{"formula": "MgCd2O3", "sg": "P-3m1", "xc": "r2SCAN", "B_0 [GPa]": 152}
{"formula": "Hf₁₀C₆As₅", "sg": "P2/m", "xc": "r2SCAN", "B_0 [GPa]": 156}
{"formula": "Zr₅ZnSb₃", "sg": "P6₃/mcm", "xc": "r2SCAN", "B_0 [GPa]": 122}
{"formula": "K3SbO4", "sg": "P2/c", "xc": "r2SCAN", "B_0 [GPa]": 56}
{"formula": "NiIr₂Sn₆", "sg": "Immm", "xc": "r2SCAN", "B_0 [GPa]": 116}
{"formula": "1T-PdTe₂", "xc": "r²SCAN+D4", "B_0 [GPa]": 61, "experimental value": "bulk modulus = 59 GPa (trigonal layered CdI2-type, powder, 300 K, high-pressure XRD)"}
{"formula": "YHf2ZrN4", "sg": "R-3m", "xc": "PBEsol", "B_0 [GPa]": 249}
{"formula": "LiSc₇Ta₄WC₉F₆", "sg": "Cm", "xc": "r2SCAN", "B_0 [GPa]": 103}